Computed values

| compound | symmetry | case | functional | remark | result | measured |
|---|---|---|---|---|---|---|
| Sc$_2$Rh$_3$In$_2$ | R$\bar{3}$m | - | DFT (r2SCAN) | - | a 4.513 Å; unit-cell edge length c 21.72 Å; mass per unit volume 8.166 g/cm³; average nearest-neighbour interatomic distance 2.724 Å | - |
| scandium monogermanide (ScGe) | Cmcm | - | DFT (r2SCAN) | without LO-TO splitting | top zone-centre optical mode 264 1/cm | - |
| InAl2As3 | Imm2 | - | DFT (PBEsol) | - | harmonic average of the effective mass of holes over crystal directions 0.174 m0; arithmetic mean of the Voigt and Reuss shear moduli 34.82 GPa; VRH-averaged elastic modulus E 88.95 GPa; Hill-averaged Poisson ratio 0.277; Vickers hardness (empirical model) 5.258 GPa | - |
| HfZrPtS$_6$ | P3m1 | +0.75% biaxial strain in the (0001) plane | r2SCAN+D3(BJ) | - | strain energy E$_s$ 1.417 meV atom⁻¹; mean biaxial stress (tension positive) 1.416 GPa | - |
| ZrCuZn$_2$ | F$\bar{4}$3m | on the lattice of ZrAuZn2 | DFT (r2SCAN) | doubtful | ρ(300 K) 30.2 micro-ohm cm | - |
| Sr$_2$CuGa$_3$ | P$\bar{6}$m2 | - | DFT (PBEsol) | - | C33 43.74 GPa; C44 27.56 GPa; orientationally averaged unscreened plasma frequency 4.582 eV; ab-plane unscreened plasma frequency 4.793 eV; ω$_p$ ∥ c 4.129 eV; ρ × λ (directional average) 12.09 10⁻¹⁶ Ω m² | - |
| ZnBi$_2$F$_8$ | C2/m | - | hybrid DFT (HSE06) | - | computed E$_g$ 6.20 eV | - |
| Y$_2$Ir$_3$Cu | R$\bar{3}$m | - | DFT (PBEsol) | - | lowest ω$_{opt}$(Γ) (< 0 if imaginary) 61.45 1/cm; 300 K lattice-scattering resistivity in the basal plane 38.05 micro-ohm cm; ρ$_c$ (phonon-limited, 300 K) 36.54 micro-ohm cm; total EPC strength λ 0.510; electron mean free path λ (300 K) 3.424 nm | - |
| Al$_4$TiO$_8$ | C2/m | - | SevenNet-0 (machine-learned potential) | - | B$_0$ 164 GPa | - |
| CaGaAlS$_4$ | Cmcm | - | DFT-LDA | - | formation enthalpy -1.33 eV per atom | - |
| HfRuIrAl | F-43m | - | PET-OMat-S (machine-learned potential) | - | lowest ω$_{opt}$(Γ) (< 0 if imaginary) 165.5 1/cm | - |
| fcc calcium metal | Fm$\bar{3}$m | - | hybrid DFT (HSE06) | - | D(E) averaged from about 0.2 eV below to about 0.2 eV above E$_F$ 0.952 states/eV per atom; average band velocity magnitude at E$_F$ 5.583 10⁵ m/s | - |
| ZrCuSiP | P4/nmm | - | DFT (r2SCAN) | - | 300 K lattice-scattering resistivity in the basal plane 12.25 micro-ohm cm; ρ$_c$ (phonon-limited, 300 K) 34.27 micro-ohm cm; total EPC strength λ 0.160; electron mean free path λ (300 K) 21.29 nm | - |
| AsS$_2$ | C2/m | - | DFT-LDA | - | mean atomic volume 19.2 Å³ per atom | - |
| Ag$_3$HfF$_7$ | Cm | - | LC-ωPBE | - | computed E$_g$ 9.65 eV | - |
| Na2InGaSe4 | I-4 | - | DFT (PBEsol) | - | lowest ω$_{opt}$(Γ) (< 0 if imaginary) 47.85 1/cm; ⟨ε$_∞$⟩ 5.548; long-wavelength refractive index n$_∞$ averaged over polarisation directions 2.356; n$_e$ − n$_o$ 0.030 | - |
| NaTaN$_2$ | R$\bar{3}$m | - | DFT (PBEsol) | - | a 3.111 Å; unit-cell edge length c 16.92 Å; mass per unit volume 8.146 g/cm³; average nearest-neighbour interatomic distance 2.200 Å | a = 3.13, c = 17.013 Å (293 K, powder X-ray diffraction) |
| CoPt3O6 | Cmmm | at 4 GPa | hybrid DFT (HSE06) | not the ground state | highest spin magnetic moment among all atomic sites 2.736 μB | - |
| K$_3$LuBrCl$_5$ | P1 | on the lattice of Rb3LuBrCl5 | DFT (PBEsol) | - | static dielectric constant κ 7.0 | - |
| Y2PdAg | P4/mmm | - | DFT (PBEsol) | - | C13 70.52 GPa; C33 113.0 GPa; C44 32.56 GPa; orientationally averaged unscreened plasma frequency 5.594 eV; ab-plane unscreened plasma frequency 5.655 eV; ω$_p$ ∥ c 5.469 eV | - |
| Ga3AlN2P2 | Cm | - | DFT (PBEsol) | - | B$_0$ 118 GPa | - |
| BaMgO$_2$ | P4/nmm | - | DD-r2SCANH | - | computed E$_g$^dir 5.552 eV | - |
| TiNb$_2$Mn$_3$ | P4/mmm | +1% uniaxial strain along [100], other dimensions held | DFT (r2SCAN) | - | magnetization M 0.09 Bohr magnetons per atom | - |
| ZrTaC | P2$_1$/m | - | DFT (PBEsol) | - | D(E) averaged from about 0.2 eV below to about 0.2 eV above E$_F$ 0.760 states/eV per atom; orientationally averaged unscreened plasma frequency 3.718 eV; ρ × λ (directional average) 12.03 10⁻¹⁶ Ω m² | - |